crystal, space group, system, method, result, measured
LaAu2Ge2, I4/mmm, -, RPBE, longitudinal wave velocity v_l 3.41 km s⁻¹; shear wave velocity 1.70 km s⁻¹; Debye temperature 201 K, -
α-Ta2C, P-3m1, -, DFT (PBEsol), lattice parameter a 3.095 Å; cell parameter along the c axis 4.922 Å, "a = 3.1, c = 4.94 Å (CdI2 type (C6))"
TlPbI3, Cmcm, on the r2SCAN+rVV10 structure, mBJ, calculated minimum vertical gap between the valence and conduction bands 2.79 eV, band gap = 2.3 eV
K2ZnSn2Se6, P4/ncc, -, vdW-DF-cx, lattice parameter a 8.138 Å; cell parameter along the c axis 19.549 Å, "a = 8.151, c = 19.57 Å (293 K, diffraction)"